DFT results

r2SCAN gives Hf3 Se2 (space group I4/mmm, No. 139) a volume of 22 A^3/atom.
r2SCAN predicts that Co4 Ga1 Se8 (space group F-43m, No. 216) has a volume of 20 A^3/atom.
r2SCAN gives Pd2 Th1 Y1 (space group Pmc2_1, No. 26) a volume of 23 A^3/atom.
r2SCAN gives Ag32 Hf1 Y31 (space group Im-3m, No. 229) a volume of 24 A^3/atom.
r2SCAN gives sulvanite-type Cu3NbTe4 a volume of 26 A^3/atom.
r2SCAN predicts that ordered Hf0.0625Ti0.9375N (space group Im-3m, No. 229) has a volume of 10 A^3/atom.
r²SCAN+rVV10 gives CdGaSbSe (space group R3m) a volume of 28 A^3/atom.
r2SCAN predicts that Co2 Cu1 Sn1 (space group I4/mmm, No. 139) has a volume of 13 A^3/atom.
optB86b-vdW gives Ta2S (space group Cmcm) (no spin) a volume of 18 A^3/atom. Experimentally, Ta2S (Pbcm) has a volume of 17.35 Å³/atom (diffraction).
r²SCANh gives Ag4 O32 S8 Sb1 Y3 (space group Cm, No. 8) (non-spin-polarized) a volume of 15 A^3/atom.
r2SCAN gives Fe4 Pt5 (space group I4/mmm, No. 139) a volume of 14 A^3/atom.
r2SCAN predicts that Na4TaN3 (space group Ibca) has a volume of 15 A^3/atom.